First-principles data

| Formula | Space group | System | Theory | Remark | Result | measured |
|---|---|---|---|---|---|---|
| Cd5S2SeTe2 | No. 119 | -2.4% uniaxial strain along [001] | SevenNet-l3i5 (machine-learned potential) | - | energy relative to the unstrained cell 1.155 meV/atom; uniaxial stress, positive in tension -0.481 GPa | - |
| 4H-barium manganese trioxide | No. 194 | -3% biaxial strain in the (11-20) plane | PBEsol | not the ground state; doubtful | energy relative to the unstrained cell 22.25 meV/atom | - |
| Ti | Im-3m | - | LDA | - | density of states within about 0.2 eV of the Fermi level 2.024 states/eV per atom; mean Fermi velocity 3.296 10⁵ m/s | - |
| lead zirconate titanate 50/50 | No. 123 | - | PBEsol | - | lattice constant a 5.682 Å; lattice constant c 4.058 Å; density 8.232 g/cm³; mean distance to the nearest neighbour 2.148 Å | - |
| 1T-HfSe2 | P-3m1 | +1% biaxial strain in the (0001) plane | r²SCAN+rVV10 | - | volume 25.6 Å³ per atom | - |
| TiSi3O8 | No. 156 | +1.5% biaxial strain in the (10-10) plane | rigid-ion Morse (force field) | - | volume 18.7 Å³ per atom | - |
| HfMnW | No. 74 | - | SevenNet-0 (machine-learned potential) | - | volume 16.5 Å³ per atom | - |
| zirconium mononitride | No. 225 | on the lattice of NbN | SCAN | - | density of states within about 0.2 eV of the Fermi level 0.288 states/eV per atom | - |
| GeSb2SeTe3 | - | sheet, +3.6% uniaxial strain in its plane, at right angles to a shortest lattice vector | PBEsol | doubtful | ionization potential 5.72 eV | - |
| Fe3Co4Mn5 | No. 47 | - | MACE-MPA-0 (machine-learned potential) | without LO-TO splitting | top optical phonon 204 cm⁻¹ | - |
| NiAl | R-3m | - | EAM (force field) | doubtful: it relaxed to a cell whose proportions differ from the given one's by over 8% | volume 13.7 Å³ per atom | NiAl (Pm-3m): volume 11.96 Å³/atom (diffraction) |
| MgCd2SSe2 | No. 44 | - | GLLB-SC | - | mean electron mass 0.18 electron masses | - |
| Al4N3P | No. 38 | - | r²SCAN | - | lowest optical phonon at the zone centre (negative if imaginary) 161.5 cm⁻¹ | - |
| RuNiCu2 | No. 25 | - | MACE-MPA-0 (machine-learned potential) | - | lowest optical phonon at the zone centre (negative if imaginary) 101.9 cm⁻¹ | - |
| LiSbSe2 | Cm | - | PBE | doubtful: the gap is so narrow that the bands may be crossed or inverted | calculated band gap 0.04 eV | - |
| YScGa2N4 | R-3m | - | PET-OMAD-S+D3(BJ) (machine-learned potential) | without LO-TO splitting | top optical phonon 655 cm⁻¹ | - |
| CaTi4P6O24 | No. 148 | +0.75% uniaxial strain along [0001] | PET-OMAD-S (machine-learned potential) | - | energy relative to the unstrained cell 0.247 meV/atom; uniaxial stress, positive in tension 0.776 GPa | - |
| trigonal tellurium | No. 152 | -1.5% uniaxial strain along [11-20] | PBE | - | lowest optical phonon at the zone centre (negative if imaginary) 77.48 cm⁻¹ | - |
| Cs2Fe2As2O9 | No. 2 | - | PBE+U | - | largest spin moment on one atom 4.190 μB | - |
| InGaPSb | No. 25 | - | PET-OMat-S (machine-learned potential) | - | volume 28.2 Å³ per atom | - |
| Ge2InGaTe5 | No. 156 | +2% biaxial strain in the (0001) plane, other dimensions held | rev-vdW-DF2 | doubtful: the k-mesh, or the interpolation on it, may be too coarse | density of states within about 0.2 eV of the Fermi level 0.335 states/eV per atom | - |
| CdHgSe2 | No. 115 | -4.5% biaxial strain in the (001) plane | r²SCAN+rVV10 | - | energy relative to the unstrained cell 15.33 meV/atom; mean in-plane stress, positive in tension -1.913 GPa | - |
| L12 Pd3Au | No. 221 | -2% biaxial strain in the (110) plane | PBE | - | density of states within about 0.2 eV of the Fermi level 1.301 states/eV per atom; energy relative to the unstrained cell 9.070 meV/atom; mean in-plane stress, positive in tension -4.370 GPa | - |
| CuPt-type InAlP2 | - | -4.5% biaxial strain in the (0001) plane | PBEsol+D3(BJ) | - | volume 20.9 Å³ per atom | - |
| Eu6Ag8Cu15 | Fm-3m | - | PBE+U | - | energy of formation -0.07 eV per atom | - |
| Ni3Fe | No. 166 | +1% biaxial strain in the (11-20) plane, other dimensions held | LDA | - | calculated band gap 0.00 eV | - |
| rock-salt strontium monotelluride | No. 225 | +0.8% biaxial strain in the (001) plane | MACE-MPA-0 (machine-learned potential) | without LO-TO splitting | top optical phonon 112 cm⁻¹ | - |
| thallium indium sulfide-III | - | +2% biaxial strain in the (11-20) plane, other dimensions held | B3LYP | - | calculated smallest direct gap 2.311 eV | unstrained TlInS2 (monoclinic layered, C2/c): smallest direct gap 2.28 eV (300 K, optical measurements) |
| Bi2SbTe3 | No. 164 | - | rev-vdW-DF2 | - | energy of formation -0.04 eV per atom | - |
| NiZnSn2 | P-3m1 | -3% biaxial strain in the (0001) plane, other dimensions held | PBE | doubtful | energy relative to the unstrained cell 21.64 meV/atom | - |
| Nb3TaC3Si | No. 156 | - | PBE | - | volume 12.6 Å³ per atom | - |
| YTaO4 | C2/c | - | PET-OMAD-S (machine-learned potential) | - | energy relative to the Pmn21 order 53.07 meV/atom | - |